Computed values

Compound	Space group	Case	Method	Computed widest band gap in the vicinity of the Fermi level [eV]	Computed energy of the lowest unoccupied state relative to the highest occupied state [eV]	expt.
monoclinic GeSSe	#9	Sb-on-Se substitution, 25% Sb	r²SCAN	0.347	0.000	-
monoclinic Cd$_{5}$SeTe$_{4}$	#8	-	PBE	0.434	0.434	Cd5SeTe4 (alloy, F-43m): band gap 1.43 eV (photoluminescence)